{"compound": "GaSc4InN6", "space_group": "P3m1", "method": "DFT-PBEsol", "remark": "doubtful", "mean clamped-ion dielectric constant": 10.80, "lattice thermal conductivity (κxx + κyy + κzz)/3 at 300 K [W/m·K]": 7.297, "κL (⊥ c, 300 K) [W/m·K]": 8.203, "c-axis κ_lat at 300 K [W/m·K]": 5.485, "average κL at 300 K (isotopically pure) [W/m·K]": 7.308, "long-wavelength refractive index n∞ averaged over polarisation directions": 3.286}
{"compound": "orthorhombic Cu2S2SnTe2Zn", "space_group": "Fmm2", "system": "under an applied pressure of 4 GPa", "method": "DFT-r2SCAN", "cell length a [angstrom]": 7.913, "length of lattice vector b [angstrom]": 8.092, "lattice parameter c [angstrom]": 11.33, "mass density [g/cm³]": 5.771, "mean nearest-neighbor separation [angstrom]": 2.370}
{"compound": "orthorhombic Ca2O4Pt", "space_group": "Cmmm", "method": "GW (G₀W₀@HSE06)", "calculated band gap [eV]": 4.02}
{"compound": "trigonal As2C2Ti3V", "space_group": "P3m1", "system": "lattice parameters set to Ti3VC2Sb2 values", "method": "MS1", "calculated band gap [eV]": 0.00}
{"compound": "orthorhombic HfO8SiTi2", "space_group": "Cmm2", "system": "under an applied pressure of 1.5 GPa", "method": "HLE17", "calculated band gap [eV]": 1.96}
{"compound": "tetragonal Au2BCIn2Ni4", "space_group": "I4/mmm", "method": "DFT-PBEsol", "wavenumber of the lowest-lying optical phonon at the Brillouin zone centre (negative if imaginary) [cm⁻¹]": -53.20}
{"compound": "tetragonal Al2LiNaTe4", "space_group": "I-4", "method": "r2SCAN+D3(BJ)", "E_f [eV atom⁻¹]": -0.81}
{"compound": "rhombohedral barium hexafluorotitanate", "space_group": "R-3m", "system": "+1.2% [11-20] uniaxial strain", "method": "evGW@r2SCAN", "calculated minimum direct band gap [eV]": 10.97}
{"compound": "tetragonal B2VW2", "space_group": "P4/mbm", "method": "DFT-HSE06", "calculated band gap [eV]": 0.00}
{"compound": "Ba4MgCd", "space_group": "P4/mmm", "method": "DFT-r2SCAN", "electronic density of states near the Fermi level (within about 0.2 eV) [states/eV per atom]": 0.988}
{"compound": "Hf2ZrS6", "space_group": "P-31m", "method": "HSEsol", "remark": "doubtful: it includes the strain energy of another functional's geometry", "alloy formation enthalpy from the P-3m1 parent compounds HfS2 and ZrS2 [meV per atom]": 0.552}
{"compound": "tetragonal Cd2RuZr3", "space_group": "P4/mmm", "method": "DFT-PBEsol", "wavenumber of the lowest-lying optical phonon at the Brillouin zone centre (negative if imaginary) [cm⁻¹]": 63.30}
{"compound": "rhombohedral Hg2Mg2S3Se", "space_group": "R3m", "method": "DFT-PBEsol", "wavenumber of the lowest-lying optical phonon at the Brillouin zone centre (negative if imaginary) [cm⁻¹]": 19.57}
{"compound": "rhombohedral KScTe2", "space_group": "R3m", "method": "B1WC", "calculated minimum direct band gap [eV]": 2.138}
{"compound": "tetragonal H4LaY", "space_group": "P4/mmm", "system": "1:1 superlattice", "method": "r2SCAN+SOC", "electronic density of states near the Fermi level (within about 0.4 eV) [states/eV per atom]": 0.266, "direction-averaged Drude plasma frequency [eV]": 3.988, "bare in-plane plasma frequency ωp,ab [eV]": 3.965, "intraband plasma energy for polarisation parallel to the c axis [eV]": 4.035, "direction-averaged resistivity scaling figure of merit (ρ0λ) [10⁻¹⁶ Ω m²]": 17.45, "ρ0λ within the basal plane [10⁻¹⁶ Ω m²]": 17.23}
{"compound": "trigonal MoS2Se2V", "space_group": "P3m1", "system": "under an applied pressure of 2 GPa", "method": "HSE06+D3(BJ)", "magnetization M [μB/atom]": 0.17}
{"compound": "SiO2", "space_group": "Pna21", "experiment": "SiO2 (rutile (stishovite), P42/mnm): highest zone-centre phonon = 967 cm⁻¹ (Raman scattering)", "method": "DFT-PBEsol", "remark": "without LO-TO splitting", "highest phonon wavenumber at q = 0 (without LO–TO splitting) [cm⁻¹]": 1184}
{"compound": "Hf2PdN", "space_group": "P63/mmc", "method": "PET-MAD-S 1.6 (machine-learned potential)", "VRH shear modulus G [GPa]": 67.54, "E_Hill [GPa]": 179.7, "C11 [GPa]": 273.5, "C12 [GPa]": 106.7, "C13 [GPa]": 137.0, "C33 [GPa]": 285.4}
{"compound": "trigonal Au9LiPd2", "space_group": "P-3m1", "method": "DFT-HSE06", "electronic density of states near the Fermi level (within about 0.4 eV) [states/eV per atom]": 0.258}
{"compound": "tetragonal AlCuSe4Sn", "space_group": "I-4", "method": "DFT-HSE06", "E_f [eV atom⁻¹]": -0.63}
{"compound": "cubic Nb3Pd", "space_group": "Pm-3n", "method": "HSE12s", "calculated band gap [eV]": 0.00}
{"compound": "tetragonal AlIn2NSb2", "space_group": "I-4m2", "method": "SCAN+rVV10", "average volume per atom [Å³ per atom]": 25.3}
{"compound": "trigonal CdGeO6Te", "space_group": "P312", "method": "MS0", "E_f [eV atom⁻¹]": -1.45}
{"compound": "hexagonal BPt2", "space_group": "P6_3/mmc", "system": "shear strain of +1.12% between the [0001] and [11-20] directions", "method": "DFT-HSE06", "calculated band gap [eV]": 0.00}